Computed values

hexagonal UReB3 [#194], +2.4% uniaxial deformation along [11-20]; DFT (r2SCAN); mean atomic volume: 11 Å3/atom [experiment: unstrained UReB3 (P63/mmc): volume = 11.40 Å³/atom (diffraction)]
triclinic C8H8O2Te2 [#2], pressure: 1.5 GPa; r²SCAN+D3(BJ); lattice parameter along the a axis: 3.646 Å; cell length b: 5.693 Å; c-axis length: 10.17 Å; calculated density: 3.129 g/cm^3; mean NN distance: 1.244 Å; distance from oxygen to the closest atom in its first coordination shell: 1.248 Å
orthorhombic Fe3Co3Pt2 [#69]; SevenNet-l3i5 (machine-learned potential); mean atomic volume: 12 Å3/atom
hexagonal InAl3Se4 [#186]; MACE-MPA-0+D3(BJ) (machine-learned potential); lowest zone-center optical phonon frequency (negative if imaginary): 14.47 cm⁻¹